Computed values

## rhombohedral BiScO₃ (bismuth scandium oxide) in #161
GGA-PBEsol results
cell volume per atom: 13.5 Å³ per atom
measured: BiScO3 (C2): volume = 13.73 Å³/atom (diffraction)

## orthorhombic Mg₂InSn in #65
GGA-PBE results
bulk modulus B_0: 43 GPa

## orthorhombic Cu₈SbAs₃ in #38, P at the As position (P_As) (site 1 of 2), 1 in every 6 substituted
DFT-LDA results
density of states within about 0.4 eV of the Fermi energy: 0.314 states/eV per atom

## InAlO3 in P63/mmc, (10-10) surface, 8.5 Å film
HSE06 hybrid DFT results
ionization potential: 6.76 eV

## trigonal V₃CN₂ in #164, neutral vanadium-site vacancy (v_V) (next to 6 N), 24-atom cell, chemical potentials of the pure elements
rSCAN results
remark: doubtful: it includes the strain energy of another functional's geometry
formation energy E_f: 1.85 eV

## monoclinic PbZnO₂ in #11, (010) surface plane, 16.5-Å-thick slab
SCAN results
remark: doubtful: the cells may differ in a second way, such as a distortion that only some of them made, so their differences needn't come from the stated change
ionization potential: 5.07 eV

## orthorhombic In₃PAsSb in #44, (010) surface plane, 4.4-Å-thick slab
r2SCAN meta-GGA results
electron affinity (EA): 3.69 eV

## monoclinic ZrTi₅N₆ in #12, (010) surface plane, 9.2-Å-thick slab
DFT-LDA results
density of states within about 0.2 eV of the Fermi energy: 0.376 states/eV per atom

## rhombohedral CdZn₄S₄Se in #160, (112̄0) surface plane, 7.8-Å-thick slab
GGA-PBEsol results
γ_surf: 0.43 J m⁻²

## rhombohedral TiHfCN in #160, (112̄0) surface plane, 6.3-Å-thick slab
GGA-PBEsol results
vacuum work function: 3.49 eV

## CsSbO3 in Pm-3m
GGA-PBEsol results
longitudinal wave speed c_L in a polycrystal: 5.961 km s⁻¹
shear sound speed (polycrystalline): 3.627 km s⁻¹
Debye temperature (elastic): 493.2 K

## Au2TlGa3 in Fmm2
GGA-PBE results
enthalpy of formation: -0.09 eV per atom

## monoclinic In₂SeS in #8, atomically thin sheet, 3-layer
r2SCAN+D3(BJ) results
remark: doubtful
ionization potential: 5.73 eV

## rhombohedral La₂ScAlO₆ in #148, Cd at the Sc position (Cd_Sc), 1 in every 4 substituted
GGA-PBEsol results
cell parameter a: 5.591 angstrom
length of lattice vector c: 13.38 angstrom
mean distance between the dopant and its 6 nearest neighbours: 2.191 angstrom
relative change in volume per atom: 1.416 %

## trigonal GeSi₂C₂Sn in #156, B at the C position (B_C) (next to 3 Si and 1 Sn), 1 in every 8 substituted
r2SCAN meta-GGA results
density of states within about 0.4 eV of the Fermi energy: 0.072 states/eV per atom

## trigonal SnSiC₂ in #156, neutral C on the Si site (C_Si) (site 3 of 3), 36-atom cell, chemical potentials of the pure elements
GGA-PBEsol results
formation energy E_f: 4.88 eV